| Compound | Space group | Case | experimental value | Method | Result |
|---|---|---|---|---|---|
| Ca5Ge3 | I4/mcm | - | - | r²SCAN | light transmittance τ_v of a layer of thickness 10 nm under daylight illumination 22 %; −ε_1/ε_2 at 250 nm 0.12; optical reflectivity at a wavelength of 250 nm 36 %; reflectance difference between polarizations at 250 nm 0 points |
| CaMgSn | Pnma | - | - | r²SCAN, for the best-conducting or the mean polarisation | ħω at interband Im ε = 1 (best-conducting or mean polarization) 0.87 eV |
| Mg3Rh4Sb | R-3m | - | - | r²SCAN | r.m.s. velocity on the Fermi surface 6.29 10⁵ m/s; plasma frequency ω_p along a 4.02 eV; plasma frequency along the b axis 4.02 eV; plasma frequency along the c axis 3.99 eV |
| zincblende BePo | - | - | - | DD-RSH-CAM with spin-orbit coupling | calculated DD-RSH-CAM direct–fundamental gap difference E_g,dir − E_g 0.34 eV |
| NaPb3O6 | R3 | - | - | vdW-DF-cx | average volume per atom 14.8 A^3/atom |
| ZrVAs | Pnma | - | - | r²SCAN | average volume per atom 16.7 A^3/atom |
| GaGeO3 | P-31m | - | - | r²SCAN | κ_L along a at 300 K (BTE, r2SCAN) 30.03 W m-1 K-1; κ_ph(300 K) parallel to b from the Peierls–Boltzmann equation at the r²SCAN level 30.03 W m-1 K-1; lattice thermal conductivity along the c axis at 300 K (BTE, r2SCAN) 20.13 W m-1 K-1; mean free path above which phonons carry half of the heat at 300 K (Boltzmann transport, r²SCAN) 184.5 nm; mean κ_lat at 300 K with no phonon–isotope scattering (r2SCAN phonon BTE) 27.27 W m-1 K-1; Γ_4ph/Γ_total of heat-carrying phonons at 300 K (r2SCAN, BTE) 2.9 % |
| V5Ru2Os | I4/mmm | - | - | r²SCAN+rVV10 | average volume per atom 13.2 A^3/atom |
| InGa3Te4 | P63mc | - | - | strained cells' levels (r²SCAN, without spin-orbit coupling) | conduction-band deformation potential 2.3 eV |
| Ca3GeN3 | R-3 | - | - | DD-RSH-CAM with spin-orbit coupling | calculated DD-RSH-CAM direct–fundamental gap difference E_g,dir − E_g 0.41 eV |
| Ag2BeSiSe4 | I-4 | - | - | HSE | optical dielectric constant 6.42; lowest optical phonon frequency at Γ 33 cm⁻¹; maximum phonon frequency ω_max at Γ (with NAC) 498 cm⁻¹ |
| Pb2YSbO6 | Fm-3m | - | Pb2YSbO6 (C2/c): volume = 14.33 Å³/atom (300 K, diffraction) | r²SCAN | average volume per atom 14.5 A^3/atom |
| NbV2B4 | Immm | (001) surface | - | r²SCAN | E_vac − E_F 3.78 eV |
| SrCaPb2O6 | Pmc21 | - | - | HSE | calculated minimum direct band gap 1.55 eV |
| ZnInGaTe4 | I-4 | - | - | AMSET without the carriers' screening of phonons (r²SCAN's bands fitted to HSE06's, with spin-orbit coupling) | electron mobility at 300 K (AMSET) 162 cm2/V·s; (S²σ)_max (n-type, T = 300 K, AMSET) 15.9 μW/(cm K²); AMSET-predicted Seebeck coefficient α at 300 K for 10¹⁹ cm⁻³ electron doping -267 uV/K; zT_max (n-type, 300 K, assumed κ_lat) 0.37; AMSET-calculated n-type mobility at 300 K along the axis with the second-highest mobility 181 cm2/V·s; polar optical phonon scattering rate of electrons in the pure crystal at 300 K 29.1 per ps |
| Li3N | P63/mmc | - | Li3N (P6/mmm): density = 1.28 g/cm³ | HSE06+D3 | calculated minimum direct band gap 3.40 eV; crystallographic density D_x 1.91 g/cm^3; formation energy ΔE_cp relative to the most competing phases -418 meV/atom |